[LDA] Ge2SbGaTe5 (space group P3m1): density of electronic states g(E) within roughly 0.2 eV on either side of the Fermi level = 0.273 states/eV per atom
[PET-OMAD-S (machine-learned potential)] M'-yttrium tantalate (space group #13), +0.5% uniaxial deformation along [010]: E_strained − E_unstrained = 0.137 meV per atom, uniaxial stress (tension positive) = 0.705 GPa
[PBE] ilmenite TiFeO3, +4.5% shear, axes [1-100] and [0001]: density of electronic states g(E) within roughly 0.2 eV on either side of the Fermi level = 0.353 states/eV per atom, spin polarization ratio near the Fermi energy = -100 %, maximum site-projected spin moment = 3.604 μB; vs measured: unstrained TiFeO3 (R-3): ordered moment = 4 μB (for Fe, approximate, neutron diffraction)
[PET-OMat-S (machine-learned potential)] CoFe2O4 (space group Fd-3m), -3% biaxial strain in the (001) plane, other dimensions held: E_strained − E_unstrained = 22.31 meV per atom, mean in-plane stress σ_∥ (positive = tensile) = -11.00 GPa
[PBEsol] Ti2NbMoS8 (space group #12): E_f = -1.08 eV per atom
[PBEsol] zirconium nitride (space group #225), keeping the TiN lattice: density of electronic states g(E) within roughly 0.2 eV on either side of the Fermi level = 0.255 states/eV per atom, average Fermi velocity = 12.35 10⁵ m/s, Hill shear modulus = 258.2 GPa, VRH-averaged elastic modulus E = 686.8 GPa, elastic stiffness c11 = 1521 GPa, elastic stiffness c12 = 249.7 GPa; vs measured: unstrained ZrN (fcc, Fm-3m): Young's modulus = 510 GPa; unstrained ZrN (rock salt, Fm-3m): shear modulus = 153 GPa (average shear modulus)
[PBEsol] K2SnGeO4 (space group C2): direction-averaged hole mass m_h (harmonic mean) = 4.763 mₑ
[LDA] TaVF (space group Cm), +1% biaxial strain in the (001) plane: cell volume per atom = 13.1 Å^3/atom
[PBE] Li2MgSi2O6 (space group #148), under 6 GPa: cell volume per atom = 8.6 Å^3/atom
[PBEsol+D3] ordered Cd0.25Hg0.25Zn0.5S (space group #156), +3% (0001) biaxial strain: electron effective mass = 0.10 mₑ
[r2SCAN] kesterite silver zinc tin sulfide: ρ_calc = 4.779 g/cm^3, mean nearest-neighbour distance = 2.402 angstrom, unit-cell edge length a = 5.813 angstrom, c-axis length = 10.86 angstrom, average distance from the Ag site to its 4 nearest neighbors = 2.555 angstrom; vs measured: density = 4.822 g/cm³ (pirquitasite, X-ray density, natural mineral), a = 5.786, c = 10.829 Å (pirquitasite, X-ray diffraction)
[WC] ordered Ga0.75Al0.25P0.25As0.75 (space group #8): calculated E_g (direct) = 0.899 eV
[PET-MAD-S 1.6 (machine-learned potential)] ordered Mg0.5Zn0.5Se (space group #160) (remark: without LO-TO splitting): ω_max(Γ) = 302 cm⁻¹
[r2SCAN+rVV10] bismuth tellurochloride (space group #186): cell volume per atom = 33.1 Å^3/atom
[PBEsol] natrite (sodium carbonate), +2% uniaxial deformation along [001] (remark: doubtful): direction-averaged hole mass m_h (harmonic mean) = 2.865 mₑ
[GLLB-SC] Ba2ZrPbO6 (space group P4/mmm): calculated E_gap = 1.50 eV
[rVV10] FeMn2 (space group P-3m1) (remark: doubtful; without LO-TO splitting): ω_max(Γ) = 280 cm⁻¹
[MACE-MPA-0 (machine-learned potential)] MgNiPCl (space group #119): cell volume per atom = 18.3 Å^3/atom
[PBEsol+D3(BJ)] Au2In (space group #139), keeping the Au2Al lattice: density of electronic states g(E) within roughly 0.2 eV on either side of the Fermi level = 0.228 states/eV per atom, average Fermi velocity = 12.45 10⁵ m/s
[PBEsol] zinc-blende CdS (space group F-43m), +1.5% biaxial strain in the (111) plane: cell volume per atom = 25.2 Å^3/atom; vs measured: unstrained CdS (F-43m): volume = 24.81 Å³/atom (diffraction)
[non-SCC DFTB (tight binding)] silica (space group #46), +2% (001) biaxial strain: E_strained − E_unstrained = 5.880 meV per atom, mean in-plane stress σ_∥ (positive = tensile) = 2.783 GPa
[GFN1-xTB (tight binding)] Ge3Si5 (space group P3m1), -1.5% biaxial strain in the (0001) plane, other dimensions held: calculated E_g (direct) = 0.841 eV
[PBE0] ordered ScGa0.5Al0.5O3 (space group #8), under 5 GPa: calculated E_gap = 6.38 eV
[r2SCAN] HfZrTi2O8 (space group C2/m), +0.5% biaxial strain in the (100) plane: largest Hf–ligand distance in the first coordination shell = 2.091 angstrom, out-of-plane strain normal to (100) = -0.621 %
[PBE] Hf2Zr3CN4 (space group #107), uniaxial ε_[110] = +2%, ε_⊥ = 0: mean nearest-neighbour distance = 2.276 angstrom, shortest center-to-vertex distance in the Zr coordination polyhedron = 2.293 angstrom, largest Zr–ligand distance in the first coordination shell = 2.357 angstrom
[PBEsol] CdPb5O6, free-standing 2D crystal, uniaxially strained in-plane by -0.5%, normal to a shortest lattice vector: calculated E_g (direct) = 2.330 eV
[PBE0] BaCaHfZrO6 (space group Pmmm): calculated E_gap = 5.74 eV
[MACE-MPA-0 (machine-learned potential)] BaSrSb (space group #44): B_0 = 26 GPa
[LDA] β-Zn2V2O7 (space group C2/m), -3.6% uniaxial strain along [100], other dimensions held (remark: doubtful): direction-averaged hole mass m_h (harmonic mean) = 2.680 mₑ
[Stillinger-Weber (force field)] Mo3S4Se2, free-standing 2D crystal, biaxially strained in plane by +1% (remark: without LO-TO splitting): ω_max(Γ) = 496 cm⁻¹
[r2SCAN] Ga5InP6 (space group P3m1): direction-averaged hole mass m_h (harmonic mean) = 0.315 mₑ
[GFN1-xTB (tight binding)] TaW2MoS8 (space group Pmm2): density of electronic states g(E) within roughly 0.4 eV on either side of the Fermi level = 0.282 states/eV per atom